Calculated properties

DFT-PBE run on LaIr₃Si₂ (P6/mmm, hexagonal) finished: heat of formation = -0.93 eV per atom
DFT-PBEsol run on Hf3Si3N8 (R-3m) (remark: doubtful: it includes the strain energy of another functional's geometry) finished: heat of formation = -1.18 eV per atom
BLYP run on NbReS₄ (P3̄m1, trigonal) (remark: doubtful: it includes the strain energy of another functional's geometry) finished: heat of formation = -0.60 eV per atom
DFT-PBEsol run on La₂FeAlO₆ (P4/mmm, tetragonal) finished: heat of formation = -2.93 eV per atom
MACE-MPA-0 (machine-learned potential) run on La3YO6 (Pm) finished: heat of formation = -3.60 eV per atom
DFT-r2SCAN run on Mo₃Nb₂Cr₃N₈ (Pm, monoclinic) (remark: not the ground state; doubtful: it includes the strain energy of another functional's geometry) finished: heat of formation = -0.68 eV per atom
DFT-PBEsol run on ordered PbSi₀.₅Ge₁.₅ (P3m1, trigonal) finished: heat of formation = 0.23 eV per atom
DFT-PBEsol run on SnPbGe₃SiN₈ (Pm, monoclinic) (remark: doubtful: it includes the strain energy of another functional's geometry) finished: heat of formation = 0.00 eV per atom
DFT-PBEsol run on PtNi (P6̄m2, hexagonal) finished: heat of formation = -0.01 eV per atom; vs experiment: PtNi (P4/mmm): formation enthalpy = -19 kJ/mol, or -0.096 eV/atom (298 K, calorimetry)
DFT-r2SCAN run on alpha-Si₃N₄ (remark: doubtful: it includes the strain energy of another functional's geometry) finished: heat of formation = -1.28 eV per atom; vs experiment: formation enthalpy = -828.7 kJ/mol (powder, 298.15 K, fluorine combustion calorimetry)
PET-OMAD-S (machine-learned potential) run on ordered GeS₀.₇₅Se₀.₂₅ (R3̄m, rhombohedral) finished: heat of formation = -0.27 eV per atom
MACE-MPA-0 (machine-learned potential) run on SiO2 (P6422) finished: heat of formation = -2.97 eV per atom; vs experiment: SiO2 (alpha, P3121): formation enthalpy = -910.94 kJ/mol (298 K)
DFT-PBEsol run on MnFeNi₆ (P4/mmm, tetragonal) finished: heat of formation = -0.09 eV per atom
DFT (LDA) run on Zr4S5Se3 (Pm) (remark: doubtful: it includes the strain energy of another functional's geometry) finished: heat of formation = -1.40 eV per atom
DFT-PBE run on Sc₂AlGa₃N₆ (Cm, monoclinic) finished: heat of formation = -0.75 eV per atom
PBE+D3(BJ) run on ordered MoSe₀.₂₅Te₁.₇₅ (Pm, monoclinic) finished: heat of formation = -0.30 eV per atom